{"compound": "Cu₂Nb", "space_group": "I4/mmm", "system": "(110) surface plane, film 9.6 angstroms in thickness", "method": "PBEsol", "theoretical electronic band gap [eV]": 0.00}
{"compound": "CoAl", "space_group": "P3m1", "method": "PBEsol", "theoretical electronic band gap [eV]": 0.00, "observed": "CoAl (Pm-3m): band gap = 0 eV (metallic, no gap)"}
{"compound": "InCuPd₂Sc₄", "space_group": "R3̄m", "system": "(101̄0) surface plane, film 5.4 angstroms in thickness", "method": "MACE-MPA-0 (machine-learned potential)", "surface formation energy [J m-2]": 1.15}
{"compound": "CrO₂F₂", "space_group": "P2₁/c", "method": "r2SCAN+rVV10", "remark": "doubtful: a label or description may not fit the structure that was computed", "lattice parameter a [Å]": 7.912, "cell length b [Å]": 4.228, "c-axis length [Å]": 8.211, "observed": "a = 5.655, b = 4.853, c = 9.116 Å (single crystal, 153 K, single-crystal X-ray diffraction, on the paper's own axes)"}
{"compound": "Pt₄Ti₃Si₄", "space_group": "C2/m", "system": "Si-site Ga (next to 6 Pt and 3 Ti), substitution level 1/12", "method": "PBEsol", "D(E) averaged from about 0.4 eV below to about 0.4 eV above EF [states/eV per atom]": 0.550}
{"compound": "ordered W₀.₇₅Mo₀.₂₅N", "space_group": "Pmn2₁", "system": "neutral Mo vacancy, 32-atom simulation cell", "method": "MS-B86bl", "D(E) averaged from about 0.4 eV below to about 0.4 eV above EF [states/eV per atom]": 0.439}
{"compound": "Ba2PtAuAl4", "space_group": "Amm2", "system": "(010) surface, 8.5 Å film", "method": "r2SCAN", "work function φ [eV]": 3.76}
{"compound": "SnZn₆Ag₆", "space_group": "C2/m", "system": "Zn-site Ga (site 1 of 2), substitution level 1/12", "method": "r2SCAN+SOC", "D(E) averaged from about 0.4 eV below to about 0.4 eV above EF [states/eV per atom]": 0.237}